hexagonal tungsten mononitride [P-6m2, hexagonal] by DFT (PBE) => frequency of the lowest Γ-point optical mode (negative values denote imaginary frequencies) 449.1 cm⁻¹
SnPb3 [P-4m2, tetragonal] by PET-MAD-S 1.6 (machine-learned potential) => cell volume per atom 40 Å3/atom
ordered In0.25Ga0.25Al0.5N [P3m1, trigonal], (11-20) biaxial strain, ε∥ = +2%, ε⊥ = 0 by DFT (PBEsol) => mean NN distance 1.955 angstrom, shortest bond length from In to its first coordination sphere 2.091 angstrom, d_max from In to its first coordination shell 2.218 angstrom
ScSi2NbO8 [I-4m2, tetragonal], +2.4% (001) biaxial strain by DFT (PBE) => perpendicular strain ε⊥ along the (001) normal -1.379 %
ordered Al0.5Ga0.5N [P3m1, trigonal], -1% (11-20) biaxial strain by DFT (LDA) => computed band gap 3.0 eV
ordered Mg0.5Zn0.5O [P3m1, trigonal], under uniaxial strain of -1.5% in the [11-20] direction by DFT (PBEsol) => strain energy 1.076 meV/atom, uniaxial stress (tension positive) -1.848 GPa
Ag2NiSn [Pm, monoclinic], +0.75% (001) biaxial strain by DFT (PBEsol) => d_max from Sn to its first coordination shell 3.045 angstrom, perpendicular strain ε⊥ along the (001) normal -0.894 %
ferroelectric LiNbO3 [R3c], -1.5% biaxial strain in the (0001) plane by PET-MAD-S 1.6 (machine-learned potential) => cell volume per atom 10 Å3/atom [measured: unstrained LiNbO3 (R3c): volume 10.62 Å³/atom (300 K, diffraction)]
TiAlI6 [R3, rhombohedral] by rVV10 (remark: doubtful: the cell is unstable against strain in DFT) => elastic stiffness c11 13.04 GPa, elastic stiffness c12 43.07 GPa, elastic stiffness c13 6.18 GPa, elastic stiffness c33 27.86 GPa, elastic stiffness c44 6.89 GPa
PbHgS2 [P3m1, trigonal] by r2SCAN+D3(BJ) (remark: doubtful) => lattice parameter a 4.191 angstrom
alpha-zirconium [P6_3/mmc, hexagonal] by DFT (PBE) => D(E) averaged from about 0.2 eV below to about 0.2 eV above EF 1.027 states/eV per atom, average electron speed at the Fermi level 2.872 10⁵ m/s
NbTi3O8 [Pmm2, orthorhombic], -2.4% (010) biaxial strain by DFT (r2SCAN) (remark: doubtful) => D(E) averaged from about 0.4 eV below to about 0.4 eV above EF 0.319 states/eV per atom
CaMg4Co [Cmmm, orthorhombic] by DFT (PBE) => cell volume per atom 22 Å3/atom
Ni3Pt [P-6m2, hexagonal], at the lattice parameters of Ni3Fe by WC => D(E) averaged from about 0.2 eV below to about 0.2 eV above EF 1.848 states/eV per atom, average electron speed at the Fermi level 2.226 10⁵ m/s, spin polarization near EF -78.13 %, max. atomic spin moment ms 0.694 Bohr magnetons
NbIr3 [Pm-3m] by SCAN => D(E) averaged from about 0.2 eV below to about 0.2 eV above EF 0.347 states/eV per atom, average electron speed at the Fermi level 6.281 10⁵ m/s
AuTaN2 [R-3m, rhombohedral] by DFT (PBE) => computed minimum vertical band gap 0.399 eV
ZrSSe, sheet, +1% biaxial strain in its plane by DFT (LDA) => frequency of the lowest Γ-point optical mode (negative values denote imaginary frequencies) 115.8 cm⁻¹
FeCo2Ni [P3m1, trigonal] by DFT (LDA) => D(E) averaged from about 0.2 eV below to about 0.2 eV above EF 0.974 states/eV per atom, average electron speed at the Fermi level 2.939 10⁵ m/s, spin polarization near EF -49.63 %, max. atomic spin moment ms 2.306 Bohr magnetons
anti-CdI2-type tungsten semicarbide by WC => D(E) averaged from about 0.2 eV below to about 0.2 eV above EF 0.467 states/eV per atom, average electron speed at the Fermi level 6.900 10⁵ m/s
ordered SrHf0.5Ti0.5O3 [Amm2, orthorhombic], under uniaxial strain of -3% in the [010] direction by DFT (PBEsol) (remark: doubtful) => directionally averaged hole effective mass (harmonic mean) 1.443 m_0
eta2-AlCu [C2/m, monoclinic] by DFT (r2SCAN) => D(E) averaged from about 0.2 eV below to about 0.2 eV above EF 0.192 states/eV per atom
gallium(II) telluride (GaTe), free-standing 2D crystal by DFT (PBEsol) => computed band gap 1.5 eV
r-BN [R3m] by GFN1-xTB (tight binding) => cell volume per atom 9 Å3/atom [measured: BN (F-43m): volume 5.91 Å³/atom (diffraction)]
CsCl-type NiGa by PW91 => D(E) averaged from about 0.2 eV below to about 0.2 eV above EF 0.451 states/eV per atom, average electron speed at the Fermi level 6.773 10⁵ m/s